{"compound": "Cd2Zn3S5", "space_group": "R3m", "system": "+3.6% biaxial strain in the (0001) plane", "method": "DFT (PBE)", "hole effective mass (harmonic mean over directions) [m_e]": 0.364, "total energy per atom referenced to zero strain [meV atom⁻¹]": 19.26, "average in-plane stress (σxx + σyy)/2 (tensile > 0) [GPa]": 3.602}
{"compound": "NaZnF3", "space_group": "Pnma", "method": "SevenNet-0 (machine-learned potential)", "enthalpy of formation [eV/atom]": -2.49, "observed": "formation enthalpy = -1341 kJ/mol (powder, 298 K, quantitative DTA of the reaction NaF + ZnF2)"}
{"compound": "orthorhombic O9ReW2", "space_group": "Cmmm", "method": "PET-OMAD-S (machine-learned potential)", "compression modulus [GPa]": 182}
{"compound": "CuAlSn", "space_group": "I4mm", "method": "DFT (PBEsol)", "near-Fermi-level density of states (DOS, window half-width ≈ 0.2 eV) [states/eV per atom]": 0.371, "⟨vF⟩ [10⁵ m/s]": 11.63}
{"compound": "Cl2Cu", "system": "two-dimensional structure, +1% in-plane biaxial strain", "method": "DFT (PBEsol)", "net magnetization [μ_B/atom]": 0.00}
{"compound": "Y3Sc4N7", "space_group": "Cm", "system": "-3% biaxial strain in the (001) plane", "method": "r2SCAN meta-GGA", "remark": "doubtful", "total energy per atom referenced to zero strain [meV atom⁻¹]": 33.75}
{"compound": "ScB2N3", "space_group": "Cm", "system": "+1% biaxial strain in the (001) plane", "method": "DFT (PBE)", "calculated smallest direct gap [eV]": 0.802}
{"compound": "GeSiO4", "space_group": "Cmmm", "system": "+2.4% uniaxial strain along [001]", "method": "HSE06@PBE", "calculated Eg [eV]": 4.77}
{"compound": "HfMoO5", "space_group": "I4mm", "system": "at 2.5 GPa", "method": "DFT (PBEsol)", "calculated smallest direct gap [eV]": 0.993}
{"compound": "rhombohedral ordered ZnSn0.5Ge0.5O3", "space_group": "R3", "system": "-2.4% (0001) biaxial strain", "method": "DFT-LDA", "relative change in the (0001) interplanar spacing [%]": 2.237}
{"compound": "orthorhombic Ge2SeSnTe2", "space_group": "Imm2", "system": "+1.2% (001) biaxial strain", "method": "mBJ", "calculated smallest direct gap [eV]": 0.274}
{"compound": "rhombohedral S8Sn3Zr", "space_group": "R-3m", "system": "-0.75% (0001) biaxial strain", "method": "PET-OMat-S+D3(BJ) (machine-learned potential)", "mean atomic volume [A^3/atom]": 22.7}
{"compound": "rhombohedral ordered Au3Ga0.5Al0.5F6", "space_group": "R-3m", "system": "external pressure of 20 GPa", "method": "DFT (PBEsol)", "mean atomic volume [A^3/atom]": 11.9}
{"compound": "monoclinic GaIn2N6Sc2Y", "space_group": "C2", "system": "external pressure of 2 GPa", "method": "DFT (PBE)", "mean atomic volume [A^3/atom]": 12.3}
{"compound": "orthorhombic Al2N4ScY", "space_group": "Pmm2", "method": "DFT (PBE)", "enthalpy of formation [eV/atom]": -1.33}
{"compound": "Ta2V3MoC6", "space_group": "P3m1", "method": "PET-OMAD-S (machine-learned potential)", "lowest zone-center optical phonon frequency (negative if imaginary) [1/cm]": 68.22}